First-principles data

ordered GeS0.5Se0.5 (space group Pmn21), +0.8% biaxial strain in the (010) plane
functional: rev-vdW-DF2
atomic volume: 22 A^3/atom

PtCu2 (space group P-3m1)
functional: vdW-DF-cx
atomic volume: 13 A^3/atom

griceite (lithium fluoride)
functional: DFT (PBE)
atomic volume: 9 A^3/atom
observed: volume 8.17 Å³/atom (diffraction)

ZnMgSSe (space group P3m1), +2% biaxial strain in the (0001) plane
functional: DFT (PBE)
atomic volume: 24 A^3/atom

tungsten trisulfide (WS3) (space group P4/nmm)
functional: DFT (PBE)
atomic volume: 33 A^3/atom

perovskite strontium cobaltite, -1% biaxial strain in the (111) plane
functional: SevenNet-l3i5 (machine-learned potential)
atomic volume: 11 A^3/atom
observed: unstrained SrCoO3 (Pm-3m): volume 11.23 Å³/atom (diffraction)

ordered Sc0.5Al0.5N (space group P3m1)
functional: r2SCAN meta-GGA
atomic volume: 12 A^3/atom

rock salt scandium nitride, +1% biaxial strain in the (001) plane
functional: SevenNet-l3i5 (machine-learned potential)
atomic volume: 12 A^3/atom
observed: unstrained ScN (Fm-3m): volume 11.46 Å³/atom (diffraction)

AlBNP (space group P-6m2), -0.75% biaxial strain in the (0001) plane
functional: PBE+D3(BJ)
atomic volume: 14 A^3/atom

Mn2Rh2SbPb3 (space group Pm)
functional: MACE-MPA-0 (machine-learned potential)
atomic volume: 22 A^3/atom

TaNbP2 (space group P-6m2)
functional: DFT (PBE)
atomic volume: 16 A^3/atom

PtFe4 (space group I4/mmm)
functional: EAM (force field)
atomic volume: 12 A^3/atom

In4ZnMgO8 (space group F-43m)
functional: SevenNet-0 (machine-learned potential)
atomic volume: 13 A^3/atom

YAgOS (space group I-4m2)
functional: DFT (PBEsol)
atomic volume: 18 A^3/atom

InMgMn6C2 (space group Fm-3m), spins ferromagnetic
functional: DFT (PBEsol)
atomic volume: 11 A^3/atom

NiFe (space group R-3m)
functional: DFT (PBE)
atomic volume: 11 A^3/atom
observed: NiFe (P4/mmm): volume 11.49 Å³/atom (diffraction)

ordered PtGe0.125Si0.875 (space group Pm)
functional: DFT (PBEsol)
atomic volume: 15 A^3/atom

Al2In4Sb3As3 (space group Pmm2)
functional: DFT (PBEsol)
atomic volume: 29 A^3/atom

InGa2Al2N5 (space group R3m)
functional: r2SCAN meta-GGA
atomic volume: 12 A^3/atom

RuCo3Si8 (space group R-3m), at 4 GPa
functional: r2SCAN meta-GGA
atomic volume: 13 A^3/atom

SnGe (space group F-43m)
functional: TPSS
atomic volume: 30 A^3/atom

WNbO5 (space group I4mm)
functional: DFT (PBE)
atomic volume: 19 A^3/atom

Mo2WN3 (space group P-6m2)
functional: DFT (PBEsol)
atomic volume: 10 A^3/atom

gold monosulfide (AuS) (space group Fm-3m)
functional: DFT (PBEsol)
atomic volume: 17 A^3/atom

rock salt gallium nitride (space group Fm-3m)
functional: DFT (PBEsol)
atomic volume: 9 A^3/atom
observed: GaN (P63mc): volume 11.52 Å³/atom (diffraction)

In2Ag (space group I4/mmm), at 0.5 GPa
functional: DFT-LDA
atomic volume: 21 A^3/atom
observed: In2Ag (I4/mcm) at ambient pressure: volume 22.17 Å³/atom (diffraction)

Cu5Hf (space group F-43m), at 10 GPa
functional: PET-OMat-S (machine-learned potential)
atomic volume: 13 A^3/atom

magnesium metasilicate (MgSiO3) (space group R3c)
functional: rSCAN
atomic volume: 8 A^3/atom
observed: MgSiO3 (Pbca): volume 10.39 Å³/atom (diffraction)

Cu2SnS3 (space group Cc), +2.4% biaxial strain in the (001) plane
functional: SevenNet-0 (machine-learned potential)
atomic volume: 21 A^3/atom
observed: unstrained Cu2SnS3 (Cc): volume 20.06 Å³/atom (293 K, diffraction)

Fe2O3 (space group R-3c)
functional: MACE-MPA-0 (machine-learned potential)
atomic volume: 11 A^3/atom
observed: Fe2O3 (C2/c): volume 10.07 Å³/atom (293 K, diffraction)

HfZrO4 (space group Pc)
functional: PET-OMat-S+D3(BJ) (machine-learned potential)
atomic volume: 11 A^3/atom

BaCu2S2 (space group I4/mmm), +2% uniaxial strain along [100]
functional: r2SCAN meta-GGA
atomic volume: 19 A^3/atom
observed: unstrained BaCu2S2 (Pnma): volume 19.51 Å³/atom (diffraction)